With r2SCAN, we obtain for BiMg2N (space group Cmcm, #63) a calculated band gap of 0.00 eV.
With HSE06, we obtain for V4Ga2O9 (space group P-3c1, #165) a calculated band gap of 2.32 eV.
With r2SCAN+U+rVV10, we obtain for Ca4Fe9O17 (space group P1) a calculated band gap of 0.00 eV.
With r2SCANh, we obtain for Ta3O8 (space group Pmma) a calculated band gap of 0.00 eV.
Calculations on IrFeO4 (space group P2/c, #13) with HSE06 yield a calculated band gap of 0.00 eV.
With r2SCANh, we obtain for YInB2O6 (space group R-3, #148) a calculated band gap of 5.67 eV.
With HSE06, we obtain for BaTi2O5 (space group C2) a calculated band gap of 3.80 eV. Experimentally, it has an optical gap of 3.4 eV (roughly, at an unstated temperature, from the optical absorption edge, on a single crystal).
With r2SCAN+rVV10, we obtain for MoSc2O6 (space group P321, #150) a calculated band gap of 2.68 eV.
Calculations on AsSe2 (space group C2) with r2SCANh yield a calculated band gap of 2.03 eV.
With r2SCAN, we obtain for CdZn4O5 (space group Cmc21) a calculated band gap of 0.88 eV.
With HSE06, we obtain for CaGa2O4 (space group P21) a calculated band gap of 4.80 eV.
With HSE06, we obtain for GaCuSr2O3S (space group P4/nmm, #129) a calculated band gap of 2.06 eV. Experimentally, it has a band gap of 2.43 eV (powder, diffuse reflectance).
With an optimally tuned hybrid with spin-orbit coupling, we obtain for In3AlP4 (space group P-43m) a calculated band gap of 2.12 eV. Experimentally, In3AlP4 (alloy, P63mc) has a band gap of 2.05 eV (nanostructure, 300 K, cathodoluminescence).
Calculations on MgBeSn2As4 (space group I-4) with r2SCAN+rVV10 yield a calculated band gap of 0.92 eV.
With HSE06, we obtain for Cu2Ba2S3 (space group C2/m, #12) a calculated band gap of 1.76 eV.
With r2SCAN, we obtain for Mn2Au5 (space group C2/m) a calculated band gap of 0.00 eV.
With HSE06+D3, we obtain for GaDy3S6 (space group Cmc21, #36) (remark: 4f levels left out) a calculated band gap of 2.91 eV. As measured, it has a band gap of 2.8 eV (powder, optical absorption edge).
With HSE06, we obtain for Ti4LaBa2NaO12 (space group I4/mmm, #139) a calculated band gap of 3.32 eV.
Calculations on Ba2Zn3In5 (space group Ibam) with r2SCAN yield a calculated band gap of 0.00 eV.
Calculations on Ca2GeO4 (space group Pnma) with HSE06 yield a calculated band gap of 5.48 eV.
With r2SCAN, we obtain for Zn4Te3S (space group Pmn21) a calculated band gap of 1.85 eV.
Calculations on cubic elpasolite TmNaCs2Cl6 with HSE06 (remark: 4f levels left out) yield a calculated band gap of 6.79 eV.
Calculations on Nd2Ta2O7Cl2 (space group C2/m) with HSE06 (remark: 4f levels left out) yield a calculated band gap of 4.68 eV.
With HSE06, we obtain for Ti5Bi4Sr2O18 (space group P1, #1) a calculated band gap of 3.88 eV.
With HSE06, we obtain for In3ScS6 (space group I41/amd, #141) a calculated band gap of 1.77 eV.
Calculations on TbZnPO (space group P4/nmm) with HSE06 (remark: 4f levels left out) yield a calculated band gap of 1.98 eV.
With HSE06, we obtain for Ta3ScNa6Si6O24 (space group P1, #1) a calculated band gap of 5.52 eV.
With DD-RSH-CAM with spin-orbit coupling, we obtain for Ca2HfO4 (space group C2/m) a calculated band gap of 6.32 eV.
With HSE06, we obtain for ordered CdSe0.75S0.25 (space group I-42m, #121) a calculated band gap of 1.65 eV.
With HSE06, we obtain for CuGeON (space group Pmc21, #26) a calculated band gap of 2.33 eV.
With OFR2, we obtain for HfAu2 (space group I4/mmm) a calculated band gap of 0.00 eV.
With r2SCAN, we obtain for Hg2CoLa6 (space group Amm2, #38) a calculated band gap of 0.00 eV.